DFT results

formula & space group & case & theory & remark & result & lab value \\
\hline
InAl$_2$N$_3$ & P3m1 & (11$\bar{2}$0)-oriented surface, 9.8 Å thin film & PBE+D3 & - & valence band maximum below the vacuum level 5.1 eV & - \\
ZrSeS$_2$ & - & nanosheet & LAK & doubtful & EA 4.7 eV & - \\
ZrSnS$_4$ & P2/m & nanosheet, 2L & PET-MAD-S 1.6+D3(BJ) (machine-learned potential) & - & cleavage energy 0.3 J/m^2 & - \\
MoCr$_2$Si$_6$ & C222 & (001)-oriented surface, 19.3 Å thin film & MACE-MPA-0 (machine-learned potential) & - & γ$_{surf}$ 1.7 J/m^2 & - \\
SrAgAs & P63/mmc & neutral As-on-Ag antisite, 24-atom cell, from the pure elements & WC & doubtful: it includes the strain energy of another functional's geometry & defect formation energy 0.6 eV & - \\
zinc-blende TiC & - & (110)-oriented surface, 14.9 Å thin film & LAK & doubtful: it includes the strain energy of another functional's geometry & γ$_{surf}$ 2.1 J/m^2 & TiC (Fm-3m): mean surface energy 1.19 J/m² (face) \\
Re$_3$MoO$_{12}$ & P4/mmm & neutral vacant oxygen site ($\mathrm{Va_{O}}$) (site 5 of 5), 32-atom supercell, referenced to the pure elements & r2SCAN+rVV10 & doubtful: it includes the strain energy of another functional's geometry & defect formation energy 3.5 eV & - \\
TiSe2 & - & sheet & GGA-PBEsol & - & EA 5.7 eV & - \\
NbWS$_4$ & - & neutral vacant sulfur site ($\mathrm{Va_{S}}$) (next to 1 Nb and 2 W) in a sheet, 36-atom host supercell & r²SCAN & - & workfunction 5.8 eV & - \\
ScInN2 & - & (110) film, about 9 Å thick ({100} on the underlying cubic axes), with Y for the outermost Sc & vdW-DF2 & doubtful & workfunction 3.4 eV & - \\
Mg$_6$SeTe$_5$ & P$\bar{3}$m1 & - & PBE0@PBE & - & calculated min. direct gap 2.435 eV & - \\
InSb-I & - & (110)-oriented surface, 4.7 Å thin film & GGA-PBEsol & doubtful: it includes the strain energy of another functional's geometry & γ$_{surf}$ 0.4 J/m^2 & - \\
Fe$_2$CoMn & P4/mmm & - & GGA-PBEsol & - & average volume per atom 11 Å³/atom & - \\
GeSi$_7$ & Pmm2 & phosphorus incorporated on the germanium sublattice ($\mathrm{P_{Ge}}$), on 1 of 4 sublattice sites & GGA-PBEsol & - & lattice constant a 3.843 angstrom; b 7.687 angstrom; c-axis length 5.441 angstrom; mean distance between the dopant and its 4 nearest neighbours 2.332 angstrom; change in cell volume per atom -1.204 % & - \\
MgSc$_2$Al & Fm$\bar{3}$m & (110)-oriented surface, 7.3 Å thin film & GGA-PBE & - & density of states within about 0.2 eV of the Fermi energy 0.934 states/eV per atom & - \\
tetragonal LaC2 & I4/mmm & neutral C interstitial, 24-atom cell & WC & - & density of states within about 0.4 eV of the Fermi energy 0.342 states/eV per atom & - \\
OsPt4 & R-3m & (10-11) surface, 7.1 Å film & GGA-PBEsol & - & workfunction 5.6 eV & - \\
HfTiV$_2$O$_8$ & P2 & - & PBE+U & - & calculated VBM–CBM gap 1.5 eV & - \\
Zn2SO & P4/mmm & (110) surface, 9.5 Å film & HSE & - & EA 4.3 eV & - \\
In$_3$GaP$_4$ & P$\bar{4}$m2 & neutral copper at an interstitial site ($\mathrm{Cu_{i}}$), +1.6% biaxial strain in the (001) plane of the ordered structure, 32-atom supercell & PBEsol+D3 & - & calculated widest band gap in the vicinity of the Fermi level 0.383 eV; calculated energy separation between the highest filled and lowest empty states 0.000 eV & In0.75Ga0.25P (P63mc): band gap 1.6 eV (nanostructure, 10 K, photoluminescence assigned to band-to-band emission) \\
TiSbSe$_2$Te$_2$ & Pm & nanosheet, 1 ML & GGA-PBE & - & workfunction 5.1 eV & - \\
RuAl & P4/mmm & gold incorporated on the ruthenium sublattice ($\mathrm{Au_{Ru}}$), doped at 1 in 16, biaxially strained by +3% in the (001) plane & GGA-PBEsol & - & energy of substitution -0.4 eV & - \\
GeSi$_4$ & C2/m & - & vdW-DF & - & calculated widest band gap in the vicinity of the Fermi level 0.761 eV; calculated energy separation between the highest filled and lowest empty states 0.761 eV & Si0.8Ge0.2 (alloy, amorphous): optical gap 1.62 eV (film, hydrogenated (a-Si1-xGex:H), glow discharge) \\
zinc-blende ZnSe & F$\bar{4}$3m & (110)-oriented surface, 12.0 Å thin film & GGA-PBEsol & - & valence band maximum below the vacuum level 5.7 eV & ionisation energy 6.82 eV ((110) face) \\
MoO$_2$ & - & (100)-oriented film, ca. 9 Å thick & GGA-PBEsol & - & lattice constant a 3.163 angstrom; b 4.620 angstrom; average nearest-neighbor distance 1.939 angstrom; thickness d from the bottommost to the topmost atom 8.871 angstrom & - \\
TlAlPSb & P3m1 & - & GGA-PBE & - & density of states within about 0.4 eV of the Fermi energy 0.256 states/eV per atom & - \\
GaAlNP & Cm & (010)-oriented surface, 3.5 Å thin film & PBE+D3 & - & calculated VBM–CBM gap 2.7 eV & - \\
rock-salt NiH & - & (110)-oriented surface, 6.5 Å thin film & r²SCAN & - & geometric slab thickness excluding atomic radii 5.055 angstrom; minimum nearest-neighbour distance 1.720 angstrom & - \\
Ti$_3$Mo$_3$Al$_2$C$_4$ & P3m1 & tin incorporated on the aluminum sublattice ($\mathrm{Sn_{Al}}$) (next to 6 Al and 6 Mo), 12.5% Sn-doped & GGA-PBE & - & density of states within about 0.4 eV of the Fermi energy 0.449 states/eV per atom & - \\
TaNbAsP & Imm2 & - & GGA-PBE & - & average volume per atom 17 Å³/atom & - \\
ScAgS$_2$ & R3m & (11$\bar{2}$0)-oriented surface, 5.5 Å thin film & GGA-PBEsol & - & valence band maximum below the vacuum level 5.6 eV & - \\
FePtGa$_2$ & P4/mmm & (110)-oriented surface, 4.2 Å thin film & PW91 & doubtful & calculated VBM–CBM gap 0.0 eV & - \\